Calculated properties

| crystal | symmetry | system | measured | method | remark | result |
|---|---|---|---|---|---|---|
| strontium metaplumbate | Cmcm, no. 63 | - | SrPbO3 (Pnma): volume 14.54 Å³/atom (diffraction) | MACE-MPA-0 (machine-learned potential) | - | atomic volume 15 A^3/atom |
| ordered AlAs0.8Sb0.2(100) slab | I-4m2, no. 119 | 6.1 Å film | - | DFT (PBEsol) | - | mean nearest-neighbour distance 2.477 angstrom; extent of the slab's atomic coordinates along the surface normal 4.891 angstrom; minimum interatomic distance 2.449 angstrom |
| WMoSe3Te | - | isolated sheet | - | DFT-LDA | doubtful | IP 5.4 eV |
| indium mononitride | - | - | volume 15.39 Å³/atom (diffraction) | DFT (PBEsol) | - | atomic volume 15 A^3/atom |
| Ga2AlPAs2(100) slab | I-4m2, no. 119 | 5.9 Å film | - | HSE06@PBE | - | IP 5.6 eV |
| ordered GaAs0.8Sb0.2(010) slab | Cm, no. 8 | 8.3 Å film | - | r2SCAN meta-GGA | doubtful: it includes the strain energy of another functional's geometry | E_surf 0.6 J/m² |
| Au3CuSn4(100) slab | C2/m, no. 12 | 10.8 Å film | - | PET-OMAD-S (machine-learned potential) | - | E_surf 1.0 J/m² |
| AlIn3GaP5 | Pm, no. 6 | - | - | DFT (PBE) | - | average electron effective mass 0.09 mₑ |
| MgPb | - | (100) slab, about 11 Å thick (on the ordered crystal's own axes) | - | DFT (PBEsol) | - | electronic density of states near the Fermi level (within about 0.2 eV) 0.469 states/eV per atom |
| α-CdSO4 | Pmn21 | (100) surface, 13.0 Å film | - | SevenNet-0 (machine-learned potential) | - | E_surf 0.3 J/m² |
| SnPtSe4 | C2/m | sheet, 1 layer | - | SCAN | - | E_vac − E_CBM 4.7 eV |
| Sr2TiSnO6 | I4/m, no. 87 | - | - | mBJ | - | calculated VBM–CBM gap 3.7 eV |